Relaxed structures from a DFT study of As on F's site in MgF2 (P42/mnm)

They can include metastable forms and reference structures, such as a clean host or a free molecule. Learned potentials proposed many of the starting structures, and made any amorphous part.

A periodic cell (AsF51Mg26, charge +4), relaxed in r2SCAN with forces of up to 0.30 eV/Å left:
78
Lattice="9.2388 0 -3.0447 0 4.6194 -9.1341 4.6194 9.2388 0" pbc="T T T"
F 8.699 5.776 -10.784
Mg 6.719 7.094 -10.67
Mg 11.365 11.418 -10.656
F 10.155 12.954 -10.683
F 10.071 8.095 -10.589
F 8.28 10.056 -10.638
Mg 4.603 4.471 -9.191
F 10.556 6.029 -9.213
F 7.855 7.762 -9.206
Mg 4.526 9.47 -9.19
F 5.892 10.817 -9.15
F 7.876 12.351 -9.155
F 12.379 12.353 -9.207
F 3.283 7.731 -9.058
F 10.533 10.595 -9.101
Mg 9.223 4.254 -9.021
F 5.787 6.184 -8.988
Mg 9.122 9.287 -9.042
As 1.238 6.408 -7.888
F 0.941 3.893 -7.693
F 8.344 5.395 -7.719
F 10.146 8.296 -7.665
F 5.554 8.476 -7.662
F 5.542 3.734 -7.633
F 3.518 5.343 -7.64
Mg 7.178 6.906 -7.62
Mg 4.395 6.987 -7.613
F 3.582 10.092 -7.607
F 12.882 10.146 -7.573
Mg 6.951 11.538 -7.634
Mg 11.486 11.512 -7.582
F 8.214 10.064 -7.549
F 5.777 6.182 -6.339
F 10.601 6.02 -6.195
F 3.349 7.774 -6.177
F 3.218 3.167 -6.114
F 7.861 3.168 -6.097
Mg 9.259 4.555 -6.083
F 7.871 7.792 -6.094
Mg 9.255 9.216 -6.067
F 10.594 10.646 -6.06
F 5.883 10.826 -6.139
Mg 4.64 4.453 -6.048
Mg 4.575 9.418 -6.048
F 8.206 5.512 -4.711
F 3.704 5.551 -4.672
Mg 2.351 2.258 -4.59
Mg 6.933 2.277 -4.56
Mg 11.394 6.86 -4.61
Mg 6.889 7.011 -4.581
F 10.145 8.328 -4.56
F 5.536 8.43 -4.622
F 8.299 10.097 -4.574
F 8.395 0.903 -4.461
F 10.153 3.644 -4.454
F 0.989 3.674 -4.505
F 5.606 3.751 -4.541
Mg 2.436 7.045 -4.515
F 3.32 3.252 -3.172
Mg 9.023 4.715 -3.163
Mg 4.604 4.717 -3.103
F 10.495 5.933 -3.059
F 5.989 6.083 -3.08
F 7.88 7.791 -3.058
Mg 9.215 9.232 -3.059
Mg 4.662 9.309 -3.052
F 6.031 1.383 -2.976
F 1.442 1.463 -3.007
F 7.81 3.215 -3.006
F 12.323 7.63 -3.021
F 3.262 7.866 -2.957
Mg 2.494 2.468 -1.67
F 3.558 5.499 -1.591
Mg 6.947 6.926 -1.565
F 5.63 8.402 -1.553
F 3.667 0.907 -1.47
F 5.429 3.847 -1.49
Mg 4.431 8.836 -0.171

A periodic cell (AsF51Mg26, charge +4), relaxed in r2SCAN with forces of up to 0.28 eV/Å left:
78
Lattice="9.2388 0 -3.0447 0 4.6194 -9.1341 4.6194 9.2388 0" pbc="T T T"
F 8.427 5.366 -10.966
F 10.313 13.113 -10.84
F 10.247 8.261 -10.694
Mg 6.916 7.191 -10.601
F 8.361 9.994 -10.626
Mg 11.586 11.336 -10.607
F 10.65 6.026 -9.265
F 6.122 6.035 -9.238
F 7.932 12.449 -9.205
F 12.511 12.463 -9.243
Mg 4.723 4.646 -9.138
As 0.749 5.108 -9.144
F 3.239 7.783 -9.14
F 7.975 7.765 -9.119
Mg 9.346 9.162 -9.108
Mg 4.663 9.252 -9.127
F 10.643 10.639 -9.099
F 6.042 10.671 -9.128
Mg 9.271 4.611 -9.036
F 0.988 3.842 -7.889
F 3.664 5.545 -7.707
Mg 7.119 11.453 -7.664
F 5.584 3.741 -7.623
F 8.331 5.494 -7.609
Mg 7 6.935 -7.583
F 5.602 8.324 -7.648
F 10.249 8.326 -7.571
F 3.691 9.982 -7.59
F 8.427 10.079 -7.614
F 13.022 10.195 -7.627
Mg 11.592 11.559 -7.615
Mg 2.581 7.144 -7.442
F 3.22 3.262 -6.18
F 6.011 10.746 -6.198
F 7.928 3.178 -6.096
Mg 9.235 4.626 -6.071
Mg 4.599 4.681 -6.138
F 10.6 6.032 -6.087
F 5.993 6.078 -6.123
Mg 9.319 9.226 -6.085
Mg 4.753 9.255 -6.087
F 7.967 7.784 -6.033
F 10.748 10.629 -5.99
F 3.356 7.875 -5.905
Mg 2.309 2.335 -4.663
Mg 6.873 2.576 -4.621
F 5.555 3.886 -4.602
F 3.668 5.551 -4.605
Mg 11.538 6.745 -4.578
Mg 6.935 6.887 -4.582
F 5.668 8.407 -4.551
F 8.29 10.139 -4.644
F 0.949 3.72 -4.544
F 10.199 3.678 -4.545
F 8.292 5.444 -4.525
Mg 2.327 6.923 -4.518
F 10.333 8.471 -4.355
F 13.041 9.975 -4.254
F 3.354 3.21 -3.235
F 7.919 3.131 -3.05
Mg 4.612 4.726 -3.103
Mg 4.635 9.231 -3.149
F 5.987 1.528 -3.044
Mg 9.277 4.585 -3.04
F 10.596 6.014 -3.017
F 5.953 6.134 -2.995
F 12.542 7.595 -3.027
F 7.83 7.77 -2.993
Mg 11.604 9.18 -3.028
Mg 8.894 9.315 -3.044
F 1.437 1.395 -2.917
F 3.28 7.827 -2.915
Mg 2.522 2.576 -1.687
F 5.526 3.818 -1.567
F 3.622 5.372 -1.525
Mg 7.048 6.764 -1.509
F 3.627 0.94 -1.447
F 5.598 8.457 -1.267

A periodic cell (AsF127Mg64, charge +4), relaxed in r2SCAN:
192
Lattice="-9.2388 -9.2388 0 9.2388 -9.2388 0 0 -9.2388 12.1788" pbc="T T T"
Mg 6.953 -9.283 0.006
F -1.33 -1.612 0
F -0.849 -17.689 1.207
F -8.349 -10.03 1.272
F 5.698 -9.999 1.32
F 0.919 -14.827 1.481
F -3.739 -14.657 1.514
F -0.934 -13.001 1.526
F 3.67 -13.021 1.531
F -5.534 -12.94 1.518
Mg -6.879 -11.623 1.522
Mg 2.291 -11.58 1.538
Mg -2.315 -11.523 1.518
F -3.757 -10.127 1.512
F 0.946 -10.145 1.506
F -5.66 -8.305 1.464
F -0.907 -8.322 1.494
Mg -2.308 -6.927 1.519
Mg 2.302 -6.891 1.534
F -3.741 -5.516 1.536
F 0.949 -5.499 1.517
F -0.897 -3.779 1.521
Mg -2.353 -15.883 1.585
Mg 6.942 -11.744 1.563
F 3.723 -8.298 1.585
Mg 2.498 -15.94 1.701
F -3.1 -17.085 2.938
F 1.343 -17.075 2.892
F 7.865 -10.597 2.933
F 1.423 -12.469 3.048
F -7.9 -12.366 3.01
F -3.232 -12.427 3.03
F 3.313 -10.654 2.984
F -6.103 -10.583 2.994
F -1.385 -10.635 3.017
Mg -4.637 -9.23 3.043
Mg 0.007 -9.224 3.009
F -3.275 -7.806 3.018
F 1.403 -7.813 3.027
F -1.397 -6.015 3.027
F 3.241 -5.992 3.027
F -1.318 -15.287 3.062
Mg -4.638 -13.803 3.07
Mg 0.017 -13.822 3.075
Mg 4.652 -13.817 3.103
F 5.991 -12.391 3.073
Mg 4.649 -9.201 3.083
Mg 0.018 -4.641 3.059
Mg -0.015 -18.467 3.196
F 3.268 -15.209 3.221
F 3.656 -17.573 4.543
F -3.687 -14.753 4.524
F 8.332 -12.915 4.537
Mg -2.303 -11.521 4.545
F -3.72 -10.128 4.545
F 0.944 -10.131 4.512
F 5.592 -10.092 4.548
F -0.925 -8.325 4.52
Mg -2.31 -6.917 4.544
Mg 2.322 -6.909 4.536
F 0.918 -19.355 4.6
F -0.918 -17.552 4.605
Mg -2.303 -16.141 4.615
F 0.913 -14.778 4.563
F 5.572 -14.722 4.587
F -5.543 -12.912 4.556
F -0.915 -12.942 4.565
F 3.731 -12.91 4.591
Mg -6.932 -11.528 4.588
Mg 2.338 -11.523 4.56
Mg 6.943 -11.528 4.609
F 3.742 -8.3 4.558
F 0.939 -5.493 4.564
Mg 2.304 -16.156 4.661
F -5.993 -15.246 6.044
Mg 0.007 -9.228 5.999
F 1.392 -7.83 6.048
Mg 0.001 -23.071 6.078
F 1.395 -21.666 6.097
F -1.379 -19.858 6.098
F 3.231 -19.847 6.092
Mg -4.612 -18.458 6.102
F -3.228 -17.053 6.099
F 1.391 -17.068 6.123
F 6.011 -17.054 6.073
F -1.378 -15.248 6.107
F 3.244 -15.246 6.126
Mg -4.604 -13.836 6.066
Mg 0.003 -13.832 6.095
Mg 4.635 -13.837 6.105
F -3.217 -12.425 6.065
F 1.396 -12.427 6.074
F 6.022 -12.426 6.107
F -1.378 -10.62 6.075
F 3.233 -10.609 6.078
Mg -4.612 -9.219 6.068
F -1.379 -6.01 6.065
Mg 0.006 -18.465 6.172
Mg -6.933 -16.156 7.509
F -0.917 -22.184 7.609
Mg -2.304 -20.762 7.627
Mg 2.337 -20.762 7.611
F -3.72 -19.368 7.627
F -5.583 -17.574 7.629
F 3.742 -17.538 7.612
Mg -2.31 -16.156 7.628
Mg 2.321 -16.148 7.634
Mg 6.938 -16.142 7.557
F -8.327 -14.781 7.61
F 5.553 -14.755 7.648
F -3.667 -14.721 7.583
F 0.94 -14.731 7.609
F -5.507 -12.91 7.581
F -0.907 -12.915 7.636
F 3.698 -12.913 7.616
Mg -2.296 -11.528 7.564
Mg 2.31 -11.529 7.583
F -3.649 -10.093 7.624
F 0.922 -10.117 7.568
F -0.915 -8.315 7.567
F 0.943 -19.371 7.659
F -0.926 -17.565 7.652
F -5.971 -15.209 8.951
Mg -0.013 -9.234 8.974
Mg 0.017 -23.063 9.099
F -3.231 -21.669 9.142
F 1.423 -21.709 9.123
Mg -4.638 -18.469 9.129
Mg 4.647 -18.437 9.087
F 1.403 -17.053 9.144
F -1.396 -15.255 9.146
F 7.922 -15.291 9.114
F 3.241 -15.232 9.143
Mg 0.018 -13.879 9.114
Mg -4.586 -13.818 9.07
Mg 4.602 -13.806 9.101
F -3.248 -12.39 9.101
F -1.385 -19.875 9.154
F 3.313 -19.892 9.188
Mg 0.006 -18.463 9.162
F 6.138 -17.087 9.232
F -3.276 -17.044 9.154
F 1.339 -12.365 9.162
F -1.372 -10.6 9.239
F 3.137 -10.584 9.178
F -7.898 -17.079 9.285
Mg -6.741 -15.942 10.471
F 3.671 -22.26 10.642
F -0.933 -22.24 10.646
Mg 2.291 -20.821 10.633
F 3.725 -17.535 10.586
Mg 2.302 -16.129 10.637
Mg 6.884 -15.887 10.588
F -3.74 -14.755 10.637
Mg -2.298 -11.74 10.612
Mg 2.361 -11.624 10.649
F 0.919 -24.068 10.694
Mg -2.314 -20.763 10.653
F -3.757 -19.366 10.659
F 0.945 -19.386 10.665
F -0.907 -17.562 10.678
F -5.66 -17.544 10.708
Mg -2.307 -16.167 10.654
F 0.949 -14.737 10.655
F 5.498 -14.661 10.657
F -0.899 -13.017 10.653
F 3.705 -12.941 10.653
F 5.703 -19.236 10.86
F 0.892 -10.032 10.898
F 8.389 -17.697 10.974
F -1.348 -24.535 12.175
F 3.154 -24.548 12.176
Mg -4.655 -23.037 12.175
Mg 0.009 -23.045 12.176
F -3.237 -21.666 12.175
F 1.404 -21.717 12.175
F 5.975 -21.697 12.177
F 3.222 -19.968 12.175
F -1.385 -19.891 12.176
F -6.111 -19.807 12.176
Mg -4.604 -18.455 12.175
Mg 0.012 -18.479 12.175
Mg 4.24 -18.409 12.175
As -8.529 -18.011 12.174
F 1.487 -17.112 12.174
F -3.27 -17.033 12.176
F 5.998 -16.921 12.176
F -1.41 -15.253 12.176
F 3.261 -15.274 12.176
Mg -4.633 -13.876 12.176
Mg 0.02 -13.905 12.176
F 1.381 -12.42 12.176

A periodic cell (AsF51Mg26, charge +1, atomic moments summing to 0.6 μB), relaxed in r2SCAN with forces of up to 0.22 eV/Å left:
78
Lattice="9.2388 0 -3.0447 0 4.6194 -9.1341 4.6194 9.2388 0" pbc="T T T"
F 10.198 8.272 -10.682
F 8.314 10.044 -10.659
F 10.307 13.013 -10.729
Mg 11.544 11.417 -10.638
Mg 6.875 7.072 -10.543
F 7.968 5.464 -10.373
Mg 9.278 4.609 -9.152
As 0.958 5.487 -9.155
F 7.978 12.424 -9.17
F 12.55 12.355 -9.185
Mg 4.698 4.642 -9.145
F 10.65 6.07 -9.114
F 5.909 6.174 -9.08
F 3.285 7.807 -9.137
F 7.882 7.844 -9.081
Mg 9.277 9.202 -9.121
Mg 4.661 9.254 -9.108
F 10.616 10.63 -9.131
F 6.038 10.663 -9.135
F 1.096 3.807 -7.656
F 5.634 3.771 -7.649
F 3.758 5.514 -7.603
F 8.331 5.499 -7.615
Mg 6.968 6.929 -7.569
F 5.601 8.369 -7.583
F 10.223 8.358 -7.582
F 3.69 10.05 -7.591
F 8.328 10.099 -7.626
F 12.967 10.121 -7.603
Mg 11.589 11.538 -7.647
Mg 7.011 11.55 -7.641
Mg 2.49 6.993 -7.515
F 10.511 10.78 -6.153
F 3.316 3.189 -6.112
F 7.876 3.222 -6.14
Mg 4.661 4.626 -6.109
Mg 9.259 4.597 -6.115
F 6.034 6.045 -6.069
F 10.619 6.008 -6.101
Mg 4.696 9.261 -6.059
Mg 9.27 9.255 -6.098
F 6.039 10.691 -6.128
F 7.931 7.8 -6.046
F 3.316 7.851 -6.009
F 12.577 10.067 -4.86
Mg 6.868 2.439 -4.687
Mg 2.344 2.321 -4.617
F 0.964 3.727 -4.589
F 10.194 3.662 -4.559
F 8.307 5.437 -4.562
F 3.708 5.527 -4.6
Mg 11.522 6.807 -4.587
Mg 6.961 6.908 -4.555
F 8.35 10.125 -4.565
F 5.572 3.81 -4.542
Mg 2.341 6.933 -4.543
F 5.624 8.365 -4.543
F 10.285 8.387 -4.528
F 1.44 1.435 -3.083
F 6.114 1.352 -3.058
F 3.311 3.235 -3.134
Mg 9.239 4.565 -3.051
Mg 4.614 4.709 -3.062
Mg 9.195 9.199 -3.068
F 7.891 3.078 -3.049
F 10.58 5.978 -3.042
F 6.005 6.084 -3.016
F 12.452 7.622 -3.05
F 3.319 7.724 -2.997
F 7.93 7.752 -3.037
Mg 4.664 9.223 -3.03
Mg 12.362 9.466 -3.043
F 3.803 0.918 -1.566
Mg 2.481 2.383 -1.625
F 5.541 3.789 -1.558
F 3.662 5.441 -1.504
Mg 6.989 6.899 -1.504
F 5.728 8.438 -1.475

A periodic cell (AsF127Mg64, charge +1, atomic moments summing to 0.6 μB), relaxed in r2SCAN with forces of up to 0.12 eV/Å left:
192
Lattice="-9.2388 -9.2388 0 9.2388 -9.2388 0 0 -9.2388 12.1788" pbc="T T T"
Mg -4.675 -13.788 0.002
F 1.408 -12.498 0
F 5.975 -12.493 0.007
F -6.016 -10.614 0.019
Mg -4.577 -9.239 -0.001
Mg 7.785 -8.972 0.028
F 6.118 -7.906 0.009
F -1.383 -6.024 0
Mg 0.021 -4.624 0.002
F 0.918 -14.884 1.472
F -3.753 -14.699 1.502
F -0.898 -13.016 1.509
F 3.698 -12.996 1.526
F -5.551 -12.925 1.528
Mg -2.284 -11.564 1.518
Mg 2.313 -11.577 1.522
F -3.674 -10.158 1.515
F 0.936 -10.165 1.512
F 5.618 -10.1 1.473
F -5.449 -8.309 1.546
F -0.896 -8.345 1.509
F 3.729 -8.335 1.506
Mg -2.288 -6.94 1.519
Mg 2.319 -6.924 1.516
F -3.719 -5.551 1.532
F 0.937 -5.525 1.512
F -0.909 -3.754 1.535
Mg 2.482 -16.115 1.617
Mg -2.389 -15.999 1.643
Mg 6.915 -11.658 1.566
Mg -6.947 -11.554 1.563
F -1.183 -17.531 1.789
F -8.335 -10.277 1.761
F 1.412 -17.061 3.018
F -3.207 -12.459 3.037
F 1.42 -12.486 3.033
F -1.365 -10.665 3.031
F 3.258 -10.658 3.015
Mg 0.015 -9.242 3.026
F -3.2 -7.847 3.042
F 1.414 -7.843 3.024
F -1.383 -6.026 3.033
F 3.236 -6.018 3.034
Mg -0.007 -18.503 3.094
F -3.325 -16.971 3.089
F -1.409 -15.201 3.104
F 3.252 -15.237 3.128
Mg 0.033 -13.872 3.055
Mg 4.638 -13.857 3.07
Mg -4.649 -13.816 3.068
F -7.793 -12.523 3.093
F 5.993 -12.461 3.072
F -5.967 -10.663 3.067
F 7.805 -10.666 3.052
Mg -4.574 -9.271 3.059
Mg 4.63 -9.23 3.052
Mg 0.024 -4.638 3.053
F 0.932 -10.149 4.54
F -0.904 -8.334 4.541
Mg -2.297 -6.925 4.549
Mg 2.321 -6.93 4.547
F 0.922 -19.377 4.615
F -0.918 -17.566 4.597
F 3.713 -17.587 4.559
Mg -2.315 -16.158 4.611
Mg 2.31 -16.197 4.603
F 0.932 -14.778 4.569
F 5.549 -14.756 4.576
F -3.693 -14.735 4.567
F 8.33 -12.952 4.559
F -5.52 -12.934 4.593
F -0.878 -12.947 4.565
F 3.711 -12.94 4.571
Mg -2.283 -11.559 4.561
Mg -6.922 -11.539 4.58
Mg 2.325 -11.543 4.561
Mg 6.935 -11.548 4.589
F -3.667 -10.15 4.581
F 5.544 -10.132 4.561
F 3.693 -8.35 4.567
F 0.917 -5.547 4.574
Mg 0.008 -9.233 6.048
F 1.408 -21.69 6.1
F -1.39 -19.88 6.101
Mg -4.614 -18.475 6.088
Mg 0.002 -18.48 6.118
F -3.223 -17.068 6.11
F 1.391 -17.072 6.11
F 6.004 -17.06 6.061
F -5.994 -15.262 6.061
F -1.374 -15.259 6.105
F 3.234 -15.268 6.1
Mg 0.02 -13.857 6.092
Mg -9.229 -13.848 6.074
Mg -4.601 -13.848 6.09
Mg 4.612 -13.845 6.085
F -3.199 -12.447 6.09
F 1.4 -12.439 6.086
F 6.009 -12.443 6.094
F -5.989 -10.644 6.1
F -1.365 -10.646 6.079
F 3.226 -10.633 6.085
Mg -4.604 -9.243 6.086
F 1.401 -7.84 6.061
F -1.391 -6.011 6.067
F -0.903 -22.183 7.599
Mg -2.301 -20.788 7.614
Mg 2.331 -20.781 7.61
F -3.693 -19.388 7.603
F 0.934 -19.386 7.631
F -5.53 -17.574 7.611
F -0.902 -17.575 7.632
F 3.689 -17.595 7.599
Mg -6.922 -16.166 7.55
Mg -2.286 -16.166 7.622
Mg 2.319 -16.17 7.621
Mg 6.904 -16.139 7.554
F -8.313 -14.76 7.591
F -3.675 -14.756 7.601
F 0.945 -14.746 7.62
F 5.532 -14.72 7.601
F -0.896 -12.954 7.613
F -5.513 -12.941 7.605
F 3.68 -12.936 7.606
Mg -2.276 -11.542 7.594
Mg 2.304 -11.523 7.606
F -3.657 -10.118 7.629
F 0.914 -10.112 7.601
F -0.949 -8.32 7.555
F -5.977 -15.235 9.039
Mg 0.018 -23.086 9.101
F -3.22 -21.694 9.135
F 1.412 -21.701 9.127
F -1.377 -19.896 9.142
Mg -4.581 -18.483 9.116
Mg 0.017 -18.485 9.144
Mg 4.623 -18.464 9.119
F -3.196 -17.077 9.132
F 1.414 -17.078 9.146
F -7.86 -17.023 9.085
F 5.886 -16.948 9.069
F -1.372 -15.26 9.137
F 3.237 -15.258 9.138
F 7.834 -15.219 9.074
Mg -4.591 -13.853 9.103
Mg 0.022 -13.855 9.133
Mg 4.594 -13.824 9.109
F -3.231 -12.448 9.099
F 3.239 -10.63 9.132
Mg -0.041 -9.191 9.056
F 3.263 -19.897 9.159
F 1.365 -12.378 9.164
F -1.331 -10.703 9.161
F 7.956 -17.616 10.37
Mg -6.8 -16.081 10.546
Mg 6.836 -16.015 10.531
F 0.941 -24.012 10.635
F 3.704 -22.231 10.645
Mg 2.31 -20.82 10.649
F -5.462 -17.536 10.621
F -3.707 -14.777 10.641
F 3.698 -12.923 10.641
Mg -2.341 -11.66 10.625
F -0.919 -22.238 10.653
Mg -2.295 -20.795 10.654
F -3.695 -19.397 10.655
F 0.937 -19.403 10.661
F 5.609 -19.343 10.688
F -0.892 -17.581 10.661
F 3.731 -17.569 10.669
Mg -2.281 -16.171 10.653
Mg 2.315 -16.162 10.655
F 0.943 -14.75 10.655
F 5.484 -14.7 10.676
F -0.927 -13 10.656
Mg 2.351 -11.536 10.665
F 1.123 -9.893 10.65
As -8.243 -17.741 12.04
F -1.403 -24.585 12.162
Mg 0.013 -23.125 12.16
F -3.216 -21.694 12.177
F -1.363 -19.911 12.174
F 3.237 -19.935 12.174
Mg 0.019 -18.489 12.175
Mg 4.543 -18.513 12.175
F -3.199 -17.074 12.171
F 1.426 -17.089 12.175
F -6.017 -15.279 12.177
F 3.237 -15.255 12.174
Mg -4.615 -13.887 12.177
F 1.392 -12.418 12.156
F -1.458 -10.813 12.17
